Computed values

crystal	symmetry	functional	remark	result	experiment
Pd2HfIn	Fm-3m	HSEsol	-	net magnetization 0.0 μB per atom	-
Ta$_{3}$N$_{5}$ (tantalum nitride)	Cmcm, No. 63	PBE0	-	calculated band gap 3.0 eV	-
HgCr2S4	Fd-3m	B3LYP	without LO-TO splitting	highest Γ-point phonon frequency 372 cm⁻¹	-
TlTaS$_{3}$ (thallium tantalum sulfide)	Pnma, No. 62	optB88-vdW	-	calculated band gap 0.5 eV	band gap = 0.78 eV (chain structure of edge-sharing double octahedra, powder, optical measurement)
intermetallic Re$_{2}$Al	I4/mmm, No. 139	DFT-PBEsol	-	mean atomic volume 14 Å3/atom	-
orthorhombic BaCO$_{3}$	Pnma, No. 62	vdW-DF-cx	-	calculated band gap 4.5 eV	-
TiOBr	Pmmn, No. 59	vdW-DF-cx	-	formation energy -2.2 eV/atom	-
intermetallic TiAu$_{2}$	I4/mmm, No. 139	revPBE+D3	-	formation energy -0.5 eV/atom	-